Computed values

- CH6N3O4Re [P-1], at 6 GPa: DD-RSH-CAM+SOC computed smallest valence-to-conduction band gap at the same k-point 5.965 eV, median of the optical transition energies 11.36 eV
- orthorhombic magnesium cadmium telluride (MgCd5Te6) [C222]: DFT-HSE06 computed smallest valence-to-conduction band gap at the same k-point 1.777 eV, directionally averaged hole effective mass (harmonic mean) 0.258 m₀
- monoclinic C6Cl2N2S4 [P2_1/c], P = 4 GPa: r²SCAN+D4 computed smallest valence-to-conduction band gap at the same k-point 0.798 eV
- triclinic C6H4ClNO2 [P1], P = 6 GPa: SG4 computed smallest valence-to-conduction band gap at the same k-point 2.699 eV
- monoclinic ZrAg2Sr2Se4S [Cm]: evGW@r²SCAN computed smallest valence-to-conduction band gap at the same k-point 1.627 eV
- orthorhombic TaSr2NO3 [Immm], -1.5% isotropic strain within the (001) plane: DFT-HSE06 computed smallest valence-to-conduction band gap at the same k-point 1.768 eV, E_strain 7.301 meV/atom, avg. in-plane stress (+ = tension) -5.441 GPa
- orthorhombic Al2STe2 [Imm2]: DFT-HSE06 computed smallest valence-to-conduction band gap at the same k-point 3.450 eV, directionally averaged hole effective mass (harmonic mean) 0.579 m₀
- tetragonal beryllium mercury telluride (BeHg4Te5) [I-4], +1.6% isotropic strain within the (001) plane: HSEsol computed smallest valence-to-conduction band gap at the same k-point 0.448 eV
- WZ indium(III) phosphide, +0.75% shear deformation between [0001] and [1-100]: vdW-DF-cx computed smallest valence-to-conduction band gap at the same k-point 0.547 eV; vs observed: InP (P63mc): band gap = 1.42 eV (nanostructure, 300 K, photoluminescence)
- tetragonal lithium orthoniobate [I-42m]: B1WC computed smallest valence-to-conduction band gap at the same k-point 6.826 eV
- triclinic C10H8Cl2F2N2Pt [P-1], P = 0.5 GPa: r²SCAN+D3(BJ)-ATM+SOC computed smallest valence-to-conduction band gap at the same k-point 2.435 eV
- MgTe [Fm-3m], +0.5% uniaxial strain along [001]: M11 computed smallest valence-to-conduction band gap at the same k-point 7.765 eV, median of the optical transition energies 10.36 eV; vs observed: unstrained MgTe (F-43m): band gap = 3.5 eV (quoted in the Experimental column of Table 1)
- HfSe3 [P21/m], -0.75% uniaxial strain along [010]: HSE06+D3 computed smallest valence-to-conduction band gap at the same k-point 1.297 eV, E_strain 0.593 meV/atom, σ_uniaxial (tensile > 0) -1.004 GPa
- C10H8N2S [P-1]: HISS computed smallest valence-to-conduction band gap at the same k-point 4.639 eV, directionally averaged hole effective mass (harmonic mean) 2.926 m₀
- trigonal PbGeSeO6 [P312], +0.75% uniaxial deformation along [0001]: DFT-r2SCAN computed smallest valence-to-conduction band gap at the same k-point 2.666 eV
- monoclinic Al4GaInSb4P2 [Cm]: B3PW91 computed smallest valence-to-conduction band gap at the same k-point 1.175 eV, median of the optical transition energies 4.875 eV